compound	symmetry	case	theory	remark	result	expt.
TiSi2O6	C2	+2.4% uniaxial strain along [010]	r2SCAN	-	cell parameter a 9.302 Å; lattice parameter b 5.028 Å; c 5.650 Å; mass per unit volume 2.514 g cm⁻³; mean nearest-neighbour (NN) spacing 1.641 Å; minimum first-shell distance around O 1.619 Å	-
LiFeSe2	I41/amd	-	PBEsol	-	cell parameter a 5.046 Å; c 10.61 Å; mass per unit volume 5.428 g cm⁻³; mean nearest-neighbour (NN) spacing 2.415 Å; minimum distance from Fe to any other atom 2.374 Å	-
AgAlGeO4	I-4	-	r2SCAN	-	cell parameter a 5.087 Å; c 23.24 Å; mass per unit volume 4.497 g cm⁻³; mean nearest-neighbour (NN) spacing 1.816 Å; minimum first-shell distance around Al 1.735 Å; d_max from Al to its first coordination shell 1.788 Å	-
MgHg2Zn3Te6	Pmm2	pressure: 4 GPa	HSE06	-	cell parameter a 4.360 Å; lattice parameter b 4.368 Å; c 18.55 Å; mass per unit volume 6.519 g cm⁻³; mean nearest-neighbour (NN) spacing 2.650 Å; minimum first-shell distance around Te 2.608 Å	-
eta-AuSn4	Ccce	uniaxial [100] strain of +3.6%	r2SCAN	-	cell parameter a 6.726 Å; lattice parameter b 11.79 Å; c 6.512 Å; mass per unit volume 8.643 g cm⁻³; mean nearest-neighbour (NN) spacing 2.896 Å; minimum first-shell distance around Au 2.896 Å	AuSn4 (Ccce): a = 6.547, b = 11.757, c = 6.496 Å (X-ray diffraction, on the paper's own axes); unstrained AuSn4 (η, PtSn4 type, Aea2): density 9.2 g/cm³
Sr12Ag2MgIn	Cmmm	-	r2SCAN	-	cell parameter a 8.165 Å; lattice parameter b 21.06 Å; c 8.189 Å; mass per unit volume 3.317 g cm⁻³; mean nearest-neighbour (NN) spacing 3.610 Å	-
TaCu6Al5	Cmmm	-	r2SCAN	doubtful: the k-mesh, or the interpolation on it, may be too coarse	cell parameter a 4.073 Å; lattice parameter b 12.52 Å; c 6.295 Å	-
Nb4Mo8IrRh3	Cm	-	r2SCAN	-	cell parameter a 10.05 Å; lattice parameter b 10.02 Å; c 7.076 Å; mass per unit volume 10.75 g cm⁻³; mean nearest-neighbour (NN) spacing 2.572 Å; lattice parameter β (conventional cell) 134.7 degrees	-
Si8C2SnGe5	Fmm2	-	r2SCAN	-	cell parameter a 7.461 Å; lattice parameter b 7.491 Å; c 21.45 Å; mass per unit volume 4.047 g cm⁻³; mean nearest-neighbour (NN) spacing 2.266 Å; minimum first-shell distance around Ge 2.341 Å	-
Ge3AsO4F3	R3	pressure: 8 GPa	r2SCAN	-	cell parameter a 10.68 Å; c 4.398 Å; mass per unit volume 4.743 g cm⁻³; mean nearest-neighbour (NN) spacing 1.796 Å; minimum first-shell distance around As 1.683 Å; d_max from As to its first coordination shell 1.688 Å	-
SrBi2O4	R-3m	-	r2SCAN+D3(BJ)	-	cell parameter a 3.975 Å; c 29.47 Å; mass per unit volume 7.038 g cm⁻³; mean nearest-neighbour (NN) spacing 2.170 Å	SrBi2O4 (C2/m): density 7.392 g/cm³ (from XRD lattice parameters)
Sn3SiS4Se4	P2/m	under biaxial strain of -0.75% in the (100) plane	HSE06+D3	-	cell parameter a 6.356 Å; lattice parameter b 3.621 Å; c 12.47 Å; mass per unit volume 4.795 g cm⁻³; mean nearest-neighbour (NN) spacing 2.499 Å; minimum first-shell distance around S 2.297 Å	-
rhombohedral BiFeO3	R3c	-1% biaxial strain in the (11-20) plane	HSE06	-	cell parameter a 5.546 Å; c 13.84 Å; mass per unit volume 8.387 g cm⁻³; mean nearest-neighbour (NN) spacing 2.002 Å; minimum first-shell distance around Bi 2.237 Å; d_max from Bi to its first coordination shell 2.543 Å	unstrained BiFeO3 (R3c): density 8.37 g/cm³; unstrained BiFeO3 (rhombohedral R3c): a = 5.58, c = 13.874 Å (powder, XRD Rietveld)
AuAg4CuSn4	Pm	under biaxial strain of +1% in the (100) plane	PBEsol	-	cell parameter a 5.829 Å; lattice parameter b 4.669 Å; c 7.674 Å; mass per unit volume 9.332 g cm⁻³; mean nearest-neighbour (NN) spacing 2.765 Å; minimum first-shell distance around Ag 2.678 Å	-
BaAg2As2	I4/mmm	pressure: 1 GPa	r2SCAN	-	cell parameter a 4.547 Å; c 11.21 Å; mass per unit volume 7.208 g cm⁻³; mean nearest-neighbour (NN) spacing 2.821 Å; minimum first-shell distance around Ag 2.727 Å; d_max from Ag to its first coordination shell 2.727 Å	BaAg2As2 (I4/mmm) at ambient pressure: a = 4.603, c = 10.867 Å (295 K, diffraction)
HfZr3P4	P3m1	-	r2SCAN	-	cell parameter a 3.697 Å; c 12.50 Å; mass per unit volume 6.465 g cm⁻³; mean nearest-neighbour (NN) spacing 2.609 Å	-